Calculated properties

When Ag substituting for Pt (next to 8 Ni and 4 Pt) in Co2Pt5Ni5 in C2/m (1 in 15) is calculated with HSE06 hybrid DFT, the maximum local spin moment is 2.404 μB. When At6 V1 Zr1 in P-31m is calculated with rev-vdW-DF2 (remark: doubtful: the moment doesn't fit the electron count, so bands are partly filled on this k-mesh), the maximum local spin moment is 2.339 μB. When substitutional palladium on the nickel site (Pd_Ni) (site 1 of 2) in nickel orthovanadate in Cmce (1-in-6 replacement) is calculated with r2SCAN meta-GGA, the maximum local spin moment is 1.648 μB. When Lu1 N1 O1 V1 in P4/mmm is calculated with DFT (PBEsol), the maximum local spin moment is 2.092 μB. We ran WC on R-phase bismuth ferrite and found that its maximum local spin moment is 3.596 μB. In experiments on it, the ordered moment is 3.9 μB (for Fe, give or take 0.2, including the spin that spreads onto neighbouring oxygen, at 5 K, by inelastic neutron scattering, on a single crystal). We ran PBEsol+U on CaMnF6 in Fm-3m and found that its maximum local spin moment is 2.861 μB. When substitutional vanadium on the antimony site in Sb2 Sn1 Te4 in R-3m (1-in-8 replacement) is calculated with DFT (PBEsol), the maximum local spin moment is 2.807 μB. When a neutral F vacancy in RaSnF6 in R-3 (24-atom cell) is calculated with DFT (PBEsol) (remark: doubtful: two programs disagree under PBEsol), the maximum local spin moment is 0.156 μB.